Simulation summary

Compound  Space group  Case  measured  Theory  Remark  Result
2H-AgInO2  P63/mmc  -  AgInO2 (R-3m): volume 14.63 Å³/atom (diffraction)  PET-OMat-S (machine-learned potential)  -  volume 15 Å³/atom
TiRuCN  P3m1  lattice fixed to that of TiHfCN  -  GGA-PBEsol  -  density of states within about 0.2 eV of the Fermi level 0.581 states/eV per atom; mean Fermi velocity 3.188 10⁵ m/s; Drude plasma energy (mean over directions) 4.306 eV; Drude plasma energy (in the basal plane) 4.380 eV; Drude plasma energy (along c) 4.156 eV; resistivity times mean free path, ρλ (mean over directions) 9.831 10⁻¹⁶ Ω m²
RuAgCu2  P3m1  -  -  r²SCAN  without LO-TO splitting  highest zone-center phonon frequency 241 cm-1
cuprite Cu2O  -  -  hole mass 0.7 m_e (cuprite, single crystal, 1.2 K, magneto-absorption up to 32 T with exciton level fit)  r²SCAN  -  hole mass (harmonic mean over directions) 0.438 m_e
Co2HfSi2  I4/mmm  -  -  SCAN  -  volume 13 Å³/atom
zinc blende AlP  F-43m  (001)-plane biaxial strain: -3%  unstrained AlP (F-43m): bulk modulus 95 GPa  GGA-PBEsol  -  bulk modulus 98 GPa
NaInO2  R-3m  -  -  mBJ  doubtful  hole mass (harmonic mean over directions) 1.869 m_e
Ti3Mo3Al2  R32  -  -  GGA-PBE  -  density of states within about 0.2 eV of the Fermi level 1.166 states/eV per atom
ZnSiN2  R-3m  -1% biaxial strain in the (11-20) plane  -  GGA-PBE  -  theoretical band gap 2.3 eV
CaC2-type BaO2  -  -  -  PBE+D3(BJ)  -  hole mass (harmonic mean over directions) 2.893 m_e
dolomite (CaMgC2O6)  -  -  -  GGA-PBE  -  theoretical smallest direct gap 5.476 eV
GaAs  -  -1.2% axial strain in the [110] direction  unstrained GaAs (F-43m): volume 22.59 Å³/atom (diffraction)  GGA-PBEsol  -  volume 23 Å³/atom
Zr2CN  P4/mmm  -  -  DFT-LDA  -  volume 12 Å³/atom
TaVMoC2  R3m  -  -  GGA-PBEsol  -  elastic constant C33 464.9 GPa; elastic constant C44 144.2 GPa; Drude plasma energy (mean over directions) 5.548 eV; Drude plasma energy (in the basal plane) 5.234 eV; Drude plasma energy (along c) 6.127 eV; resistivity times mean free path, ρλ (mean over directions) 7.952 10⁻¹⁶ Ω m²
alpha-Ti  P63/mmc  -  volume 17.66 Å³/atom (diffraction)  GGA-PBE  -  volume 17 Å³/atom
TaMo2  I4/mmm  -  -  r²SCAN  -  formation energy -0.2 eV/atom
Li4HI3  Pm-3m  -  -  GGA-PBEsol  doubtful: the cell and its end members may not have kept one structure  energy of mixing from LiH and LiI in the Fm-3m structure 168.9 meV/atom
GeSi3  P-4m2  -0.8% biaxial strain in the (001) plane  -  GFN1-xTB (tight binding)  -  energy relative to the unstrained cell 1.142 meV/atom; mean in-plane stress, positive in tension -1.024 GPa
Si3NbN4  Pm-3m  -  -  GGA-PBEsol  -  formation energy 0.0 eV/atom
Ti2WRu3  P4/mmm  -  -  GGA-PBEsol  -  density of states within about 0.2 eV of the Fermi level 0.638 states/eV per atom; shear modulus (Hill average) 114.0 GPa; Young's modulus (Hill average) 299.0 GPa; elastic constant C11 450.3 GPa; elastic constant C12 146.9 GPa; elastic constant C13 199.4 GPa
graphite (C)  P6_3/mmc  (0001)-plane biaxial strain: +1%  unstrained C (P63/mmc): volume 8.82 Å³/atom (diffraction)  rev-vdW-DF2  -  volume 9 Å³/atom
PbZnS2  P-4m2  -  -  PET-OMAD-S (machine-learned potential)  doubtful: the cell is unstable against strain in DFT  elastic constant C11 64.63 GPa; elastic constant C12 30.12 GPa; elastic constant C13 49.50 GPa; elastic constant C33 85.46 GPa; elastic constant C44 -41.60 GPa
ferroelectric NaNO2  -  -  optical gap 3.22 eV (77 K, optical absorption onset)  HSE06@PBE  -  theoretical smallest direct gap 4.534 eV
2H-SnS2  P-3m1  P = 3 GPa  SnS2 (2H (also labelled 1T), trigonal berndtite, P-3m1) at ambient pressure: C33 39 GPa (single crystal, 295 K, rho*v_L^2 from time-domain Brillouin scattering velocity)  PBE+D3(BJ)  -  elastic constant C33 62.37 GPa; elastic constant C44 20.92 GPa; Poisson's ratio (Hill average) 0.275
KF  Fm-3m  -  shear modulus 16.7 GPa (isotropic average of measured elastic constants), Young's modulus 42.58 GPa (NaCl structure, polycrystal, 298 K, Voigt-Reuss-Hill average of single-crystal constants, from single-crystal elastic constants), C11 65.6 GPa (NaCl type, single crystal, 298 K), C12 14.9 GPa (rock salt, single crystal), C44 12.32 GPa (cubic, single crystal, 295 K)  DFT-LDA  -  shear modulus (Hill average) 21.22 GPa; Young's modulus (Hill average) 54.90 GPa; elastic constant C11 97.62 GPa; elastic constant C12 17.63 GPa; elastic constant C44 13.49 GPa
naquite (FeSi)  -  -  band gap 0.05 eV (B20, at low temperature, approximate)  GW (G0W0 from PBE)  doubtful: the step to a band edge, which was taken from another method's bands, may not hold here  theoretical band gap 0.2 eV
Hf2ZrC2N  I4mm  -  -  PET-OMAD-S (machine-learned potential)  -  elastic constant C44 133.7 GPa; Poisson's ratio (Hill average) 0.217; longitudinal speed of sound in a polycrystal 6.377 km/s; transverse speed of sound in a polycrystal 3.836 km/s; elastic Debye temperature 550.2 K
CuAu-ordered GaP0.5As0.5  -  (001)-plane biaxial strain: -3%  -  r²SCAN  -  volume 21 Å³/atom
NbMoSiC  P-6m2  -  -  GGA-PBEsol  -  bulk modulus 234 GPa
Cu3LaAl2O6  C2/m  -  -  revPBE  -  mean electron effective mass 0.64 m_e
Mg2Si  Fm-3m  -  highest zone-centre phonon 266.9 cm⁻¹ (300 K, infrared-active TO mode)  SevenNet-l3i5 (machine-learned potential)  without LO-TO splitting  highest zone-center phonon frequency 197 cm-1
CaZn2Sb2  P-3m1  -  volume 25.50 Å³/atom (diffraction)  GGA-PBE  -  volume 27 Å³/atom